formula & space group & system & method & remark & result & expt. \\
\hline
barium strontium niobium oxide (Ba3SrNb2O9) & P-3m1, trigonal & uniaxial strain ε = +3% along [11-20] & PBEsol & - & volume per atom 15.6 A^3/atom & unstrained Ba3SrNb2O9 (P63/mmc): volume = 16.33 Å³/atom (diffraction) \\
AgAlSSe & I212121, orthorhombic & - & PBEsol & - & GH 12.72 GPa; E_VRH 35.88 GPa; ν (Hill average) 0.411; longitudinal acoustic velocity (polycrystalline average) 4.280 km s⁻¹; transverse elastic wave velocity in the polycrystal 1.665 km s⁻¹ & - \\
YSc2In2N5 & R-3m & - & PBEsol & - & volume per atom 12.3 A^3/atom & - \\
Sc3SnC & Pm-3m & - & r2SCAN & - & volume per atom 18.5 A^3/atom & - \\
epsilon-bismuth trioxide & - & under biaxial strain of +1.5% in the (100) plane & r2SCAN & - & out-of-plane strain normal to (100) -1.728 % & - \\
Si4GeSn3 & P2, monoclinic & - & GFN1-xTB (tight binding) & - & bulk elastic modulus 69 GPa & - \\
TlI (thallous iodide) & Fm-3m, cubic & - & r2SCAN+rVV10 & - & volume per atom 42.3 A^3/atom & TlI (Pm-3m): volume = 36.99 Å³/atom (diffraction) \\
intermetallic Hf2TaMo3 & P4mm, tetragonal & - & HSEsol & - & volume per atom 17.4 A^3/atom & - \\
platinum tin selenide (PtSn2Se6) & R-3, rhombohedral & - & HSE06+D3(BJ) & without LO-TO splitting & highest Γ-point phonon frequency 249 cm^-1 & - \\
inverse Heusler Fe2CoGa & - & - & SevenNet-l3i5 (machine-learned potential) & - & ΔHf -0.15 eV atom⁻¹ & - \\
Rb5KSOTe & P4mm, tetragonal & - & r2SCAN+D3(BJ)-ATM & doubtful & mean electronic dielectric constant ε∞ 2.964; zero-frequency electronic refractive index (directional average) 1.722 & - \\
sodium lithium tantalum sulfide (Na2LiTaS4) & P-42m, tetragonal & uniaxial strain ε = +1% along [100] & PET-OMat-S+D3(BJ) (machine-learned potential) & - & lowest optical phonon frequency at Γ (imaginary shown as negative) 27.74 cm^-1 & - \\
BaTeSe2 & P4mm, tetragonal & under biaxial strain of +2% in the (001) plane & HSE06 & doubtful: the k-mesh, or the interpolation on it, may be too coarse & density of states N(E) averaged over approximately EF ± 0.2 eV 0.180 states/eV per atom & - \\
tantalum vanadium germanide (TaVGe) & Fmmm, orthorhombic & - & PET-MAD-S 1.6 (machine-learned potential) & without LO-TO splitting & highest Γ-point phonon frequency 325 cm^-1 & - \\
zirconium cobalt silicide (Zr2CoSi2) & C2/m, monoclinic & uniaxial strain ε = -1% along [100] & PBEsol & - & volume per atom 15.5 A^3/atom & - \\
Be2Zn3SSe4 & R3m & - & r2SCAN & - & volume per atom 19.9 A^3/atom & - \\